Calculated properties

According to AM05, t-HfO₂ has a single-crystal elastic constant C33 of 345.2 GPa, a single-crystal elastic constant C44 of 27.64 GPa and a ν (Hill average) of 0.342. In experiments on HfO2 (phase not stated), the Poisson's ratio is 0.25 (bulk value).
At the PBE level, SnO₂ [P3₂21] shows a single-crystal elastic constant C33 of 43.49 GPa, a single-crystal elastic constant C44 of 7.77 GPa, a ν (Hill average) of 0.325, a polycrystalline P-wave velocity of 2.356 km s⁻¹, a transverse wave speed cT in a polycrystalline solid of 1.200 km s⁻¹ and a Debye characteristic temperature from elastic data of 152.0 K. Experimentally, SnO2 (P42/mnm) has a Debye temperature of 570 K. Experimentally, SnO2 (rutile, P42/mnm) has a Poisson's ratio of 0.294 (298 K, Hill average from single-crystal constants, ultrasonic pulse), a longitudinal speed of sound of 7.062 km/s (298 K, Hill average from single-crystal constants, ultrasonic pulse) and a transverse speed of sound of 3.84 km/s.
At the PBEsol level, KTiPBr₂ [P-6m2] (cell parameters taken from KHfPBr₂) shows a single-crystal elastic constant C33 of 58.80 GPa, a single-crystal elastic constant C44 of 17.16 GPa and a ν (Hill average) of 0.354.
At the PBEsol level, GaYN₂ [P3m1] shows a single-crystal elastic constant C33 of 181.8 GPa, a single-crystal elastic constant C44 of 30.03 GPa, a ν (Hill average) of 0.368, a polycrystalline P-wave velocity of 5.805 km s⁻¹, a transverse wave speed cT in a polycrystalline solid of 2.656 km s⁻¹ and a Debye characteristic temperature from elastic data of 364.5 K.
According to PBE, wurtzite ZnS [P6₃mc] has a single-crystal elastic constant C33 of 137.0 GPa and a single-crystal elastic constant C44 of 27.60 GPa. Experimentally, it has a C33 of 140.8 GPa and a C44 of 28 GPa (single crystal, ultrasonic).
According to PBE, argutite (GeO₂) (at a pressure of 5 GPa) has a single-crystal elastic constant C33 of 530.3 GPa and a single-crystal elastic constant C44 of 139.4 GPa. As measured, GeO2 (P42/mnm) at ambient pressure has a C33 of 599.4 GPa (single crystal, ultrasonics). As measured, GeO2 (rutile structure, P42/mnm) at ambient pressure has a C44 of 161.5 GPa (298 K).
According to PBEsol, NaAsSeTe [R3m] has a single-crystal elastic constant C33 of 55.29 GPa, a single-crystal elastic constant C44 of 19.63 GPa, a ν (Hill average) of 0.260, a polycrystalline P-wave velocity of 3.712 km s⁻¹, a transverse wave speed cT in a polycrystalline solid of 2.115 km s⁻¹ and a Debye characteristic temperature from elastic data of 238.6 K.
At the PBEsol level, CdS [P63/mmc] shows a single-crystal elastic constant C33 of 146.5 GPa and a single-crystal elastic constant C44 of 7.81 GPa.
According to r²SCAN+rVV10, HfSnS₄ [P-3m1] has a single-crystal elastic constant C33 of 33.34 GPa, a single-crystal elastic constant C44 of 9.75 GPa and a ν (Hill average) of 0.228.
According to LDA, GeSi₃ [R-3m] has a single-crystal elastic constant C33 of 187.3 GPa, a single-crystal elastic constant C44 of 54.76 GPa, a ν (Hill average) of 0.230, a Vickers hardness (empirical model) of 9.103 GPa, a polycrystalline P-wave velocity of 7.320 km s⁻¹ and a transverse wave speed cT in a polycrystalline solid of 4.337 km s⁻¹.
At the PBE+D3(BJ) level, Ga₂SeS [P3m1] shows a single-crystal elastic constant C33 of 35.90 GPa and a single-crystal elastic constant C44 of 10.65 GPa.
At the PBE level, rutile (TiO₂) shows a single-crystal elastic constant C33 of 471.5 GPa, a single-crystal elastic constant C44 of 114.8 GPa, a ν (Hill average) of 0.276, a polycrystalline P-wave velocity of 9.232 km s⁻¹, a transverse wave speed cT in a polycrystalline solid of 5.133 km s⁻¹ and a Debye characteristic temperature from elastic data of 772.8 K. Measurements on it find a C33 of 484 GPa (single crystal, 300 K), a C44 of 124.43 GPa (rutile, single crystal, 298 K), a Poisson's ratio of 0.28 (rutile), a longitudinal speed of sound of 9.2 km/s (rutile, single crystal, 298 K, Hill average from single-crystal constants, Brillouin scattering), a transverse speed of sound of 5.14 km/s (rutile, polycrystal, Hill average from single-crystal data) and a Debye temperature of 760 K (rutile).
At the LDA level, BaSnO₂ [P4mm] shows a single-crystal elastic constant C33 of 63.24 GPa, a single-crystal elastic constant C44 of 44.33 GPa and a ν (Hill average) of 0.292.
At the r2SCAN level, Ba₂TiZrO₆ [P4/mmm] shows a single-crystal elastic constant C33 of 319.2 GPa, a single-crystal elastic constant C44 of 105.9 GPa, a ν (Hill average) of 0.237, a polycrystalline P-wave velocity of 7.154 km s⁻¹, a transverse wave speed cT in a polycrystalline solid of 4.198 km s⁻¹ and a Debye characteristic temperature from elastic data of 577.0 K.
According to PBEsol, SrO₂ [I4/mmm] (at a pressure of 4 GPa) has a single-crystal elastic constant C33 of 182.3 GPa, a single-crystal elastic constant C44 of 32.02 GPa, a ν (Hill average) of 0.293, a polycrystalline P-wave velocity of 5.860 km s⁻¹, a transverse wave speed cT in a polycrystalline solid of 3.172 km s⁻¹ and a Debye characteristic temperature from elastic data of 447.0 K.
According to PBE, WC-type NbN [P-6m2] has a single-crystal elastic constant C33 of 763.1 GPa, a single-crystal elastic constant C44 of 215.0 GPa, a ν (Hill average) of 0.223, a polycrystalline P-wave velocity of 8.592 km s⁻¹, a transverse wave speed cT in a polycrystalline solid of 5.132 km s⁻¹ and a Debye characteristic temperature from elastic data of 762.0 K. When NbN (hexagonal epsilon-NbN, P63/mmc) is measured, the Poisson's ratio is 0.272 (ceramic, 300 K, ultrasonic interferometry), the longitudinal speed of sound is 8.77 km/s (ceramic, 300 K, ultrasonic interferometry) and the transverse speed of sound is 4.91 km/s (ceramic, 300 K, ultrasonic interferometry). When NbN (phase not stated) is measured, the Debye temperature is 309 K.
According to PBE, KYF4 [R-3m] has a single-crystal elastic constant C33 of 68.95 GPa and a single-crystal elastic constant C44 of 25.39 GPa.
According to PBEsol, In₃AlN₄ [P3m1] has a single-crystal elastic constant C33 of 274.2 GPa, a single-crystal elastic constant C44 of 52.40 GPa, a ν (Hill average) of 0.318, a Vickers hardness (empirical model) of 9.247 GPa, a polycrystalline P-wave velocity of 6.058 km s⁻¹ and a transverse wave speed cT in a polycrystalline solid of 3.132 km s⁻¹.
At the AM05 level, HfSF₂ [P4/mmm] shows a single-crystal elastic constant C33 of 352.0 GPa, a single-crystal elastic constant C44 of 25.67 GPa, a ν (Hill average) of 0.295, a polycrystalline P-wave velocity of 5.809 km s⁻¹, a transverse wave speed cT in a polycrystalline solid of 3.131 km s⁻¹ and a Debye characteristic temperature from elastic data of 380.3 K.
According to PBEsol, CaZnO₂ [R-3m] has a single-crystal elastic constant C33 of 244.0 GPa, a single-crystal elastic constant C44 of 58.03 GPa, a ν (Hill average) of 0.339, a polycrystalline P-wave velocity of 6.552 km s⁻¹, a transverse wave speed cT in a polycrystalline solid of 3.234 km s⁻¹ and a Debye characteristic temperature from elastic data of 479.6 K.
At the PBE+D3 level, RbI [P6₃/mmc] (at a pressure of 1 GPa) shows a single-crystal elastic constant C33 of 23.49 GPa and a single-crystal elastic constant C44 of 9.02 GPa.
According to PBEsol, LuSi₂TaO₈ [I-4m2] has a single-crystal elastic constant C33 of 491.3 GPa, a single-crystal elastic constant C44 of 99.91 GPa, a ν (Hill average) of 0.297, a polycrystalline P-wave velocity of 7.216 km s⁻¹, a transverse wave speed cT in a polycrystalline solid of 3.874 km s⁻¹ and a Debye characteristic temperature from elastic data of 582.8 K.
At the PBEsol level, HfN [P6₃/mmc] shows a single-crystal elastic constant C33 of 585.0 GPa, a single-crystal elastic constant C44 of 136.8 GPa, a ν (Hill average) of 0.246, a polycrystalline P-wave velocity of 6.071 km s⁻¹, a transverse wave speed cT in a polycrystalline solid of 3.522 km s⁻¹ and a Debye characteristic temperature from elastic data of 518.0 K. As measured, HfN (NaCl type, Fm-3m) has a Debye temperature of 291 K (298 K, diffraction, X-ray Debye-Waller factors). As measured, HfN (cubic, Fm-3m) has a Poisson's ratio of 0.25.
According to GFN1-xTB (tight binding), rhombohedral MoS₂ (remark: doubtful: it relaxed to a cell whose proportions differ from the given one's by over 8%) has a single-crystal elastic constant C33 of 75.24 GPa, a single-crystal elastic constant C44 of 8.97 GPa and a ν (Hill average) of 0.288. In the lab, MoS2 (R3m) shows a C33 of 48.32 GPa (3-layer polytype, Raman interlayer breathing modes) and a C44 of 16.9 GPa (3-layer polytype, Raman interlayer shear modes).